1. tetragonal Cr2NiO4: r2SCAN+U volume per atom 10.3 Å^3/atom [observed: volume = 10.07 Å³/atom (diffraction)]